First-principles data

InP (-1.5% (001) biaxial strain) was studied in SevenNet-0 (machine-learned potential) (remark: without LO-TO splitting), where its ω_max(Γ) equals 277 cm⁻¹. Measurements on unstrained InP (zinc blende (B3), F-43m) find a highest zone-centre phonon of 306.9 cm⁻¹ (confocal micro-Raman).
Ga₅InP₆ [Cm] (-1.5% (001) biaxial strain) was studied in DFT (PBE) (remark: without LO-TO splitting), where its ω_max(Γ) equals 375 cm⁻¹.
Within Tersoff (force field), Ge2Si [Imm2] (remark: without LO-TO splitting) is found to have an ω_max(Γ) of 443 cm⁻¹.
Within DFT (PBE), FeCoF4 [Cmmm] (-2.4% uniaxial strain along [010], other dimensions held) (remark: doubtful; without LO-TO splitting) is found to have an ω_max(Γ) of 459 cm⁻¹.